Computed values

According to r²SCAN, trirutile Ta2VO6 (non-spin-polarized) has a calculated electronic band gap of 0.00 eV. At the HSE06@PBE level, SnSi5C6 (P3m1, No. 156) (uniaxially strained by +1.5% along [11-20]) shows a calculated electronic band gap of 1.44 eV. According to LDA, Al4P3As (I-42m, No. 121) (ε_biax = -0.5% in the (001) plane) has a calculated electronic band gap of 1.29 eV. At the PBEsol level, Mo3Ru3P2 (Pm) (at 4 GPa) shows a calculated electronic band gap of 0.00 eV. According to GW (G0W0@PBE), WMoO6 (Pmm2, No. 25) (uniaxially strained by +1.5% along [001]) has a calculated electronic band gap of 0.91 eV. At the MS2 level, titanium orthosilicate (C2, No. 5) (ε_biax = +2% in the (001) plane) shows a calculated electronic band gap of 4.13 eV. According to revPBE, AuScZn2 (Fm-3m, No. 225) (constrained to the AuAgZn2 lattice) has a calculated electronic band gap of 0.00 eV. At the r²SCAN+rVV10 level, AuGaSSe (Pmm2) shows a calculated electronic band gap of 0.00 eV. According to PBE+D3(BJ), WSSe (Cm, No. 8) has a calculated electronic band gap of 0.81 eV. In experiments on WSSe (P3m1), the optical gap is 1.9 eV (film, 1 layer, 0 K, photoluminescence). According to GLLB-SC, SnSi2O6 (C2/c) (+0.5% biaxial strain in the (100) plane) has a calculated electronic band gap of 6.07 eV. According to LDA, layered lithium niobite has a calculated electronic band gap of 1.64 eV. According to r²SCANh, ScGaO3 (Pnma) (-1.5% uniaxial strain along [001]) has a calculated electronic band gap of 5.75 eV. According to SCAN, rock-salt GaN (Fm-3m) (at 10 GPa) has a calculated electronic band gap of 1.28 eV. In the lab, GaN (phase not stated) at ambient pressure shows a band gap of 3.4 eV (direct, approximate). At the SCAN level, LuRu3Si2 (P6/mmm, No. 191) shows a calculated electronic band gap of 0.00 eV. According to PBEsol, a 2D sheet of SbNbC2 (+1.2% in-plane uniaxial strain perpendicular to the shortest lattice vector) has a calculated electronic band gap of 0.75 eV. At the HSE06@PBE level, BaSrHf2O6 (Fm-3m, No. 225) (+3% biaxial strain in (001), no Poisson relaxation) shows a calculated electronic band gap of 5.22 eV. According to HSE06@PBE, SnSi2 (I-4m2) (-0.75% biaxial strain in the (001) plane) has a calculated electronic band gap of 0.79 eV. According to PBE, SrAl2TiO6 (R32, No. 155) has a calculated electronic band gap of 1.85 eV. According to rev-vdW-DF2, Pb2Hg2S3Se (P3m1, No. 156) has a calculated electronic band gap of 0.28 eV. At the r²SCAN level, ScI3O9 (P6_3, No. 173) (remark: doubtful: this method may have relaxed the cell to another structure than the given one) shows a calculated electronic band gap of 4.27 eV. Experiment gives it a band gap of 4.52 eV (UV-vis-NIR optical absorption edge). At the HSE06@PBE level, MgZn3O4 (Pmm2, No. 25) (ε_biax = -2% in the (001) plane) shows a calculated electronic band gap of 3.00 eV. As measured, Mg0.25Zn0.75O (alloy, wurtzite, P63mc) has a band gap of 3.8 eV (film, 300 K, optical absorption). According to r²SCAN, moissanite-6H (silicon carbide) (initially P63mc, polymorph 2) has a calculated electronic band gap of 2.38 eV. Measurements on SiC (P63mc) find a band gap of 3.0 eV (6H, 300 K). At the HSE06 level, ZrMoTe8 (P422, No. 89) shows a calculated electronic band gap of 0.00 eV. According to PBE+D3(BJ), Sb4Se3S3 (Pmn2_1, No. 31) has a calculated electronic band gap of 0.91 eV. When Sb4Se3S3 (alloy, Pnma) is measured, the band gap is 1.33 eV (nanostructure, optical absorption). According to PBE, In4P2AsSb (Pmm2, No. 25) has a calculated electronic band gap of 0.00 eV. At the LDA level, CuAlF4 (Cmmm, No. 65) shows a calculated electronic band gap of 0.61 eV. At the PBE0@PBE level, Cd5ZnS6 (R3, No. 146) shows a calculated electronic band gap of 2.96 eV. At the r²SCAN level, anti-Ruddlesden–Popper Ca4As2O (I4/mmm, No. 139) shows a calculated electronic band gap of 1.58 eV. According to HSE06@PBE, zircon (ZrSiO4) has a calculated electronic band gap of 6.89 eV. Measurements on it find a band gap of 7.1 eV (estimate from synchrotron-excited luminescence spectra). At the RPBE level, In5AlP5As (P3m1, No. 156) (uniaxially strained by +1.6% along [1-100]) shows a calculated electronic band gap of 0.68 eV. According to r²SCAN+rVV10, a 2D sheet of NbWS2Se2 has a calculated electronic band gap of 0.00 eV. At the HSE06@PBE level, HfSiC2 (R3m, No. 160) (under an applied pressure of 3 GPa) shows a calculated electronic band gap of 2.06 eV.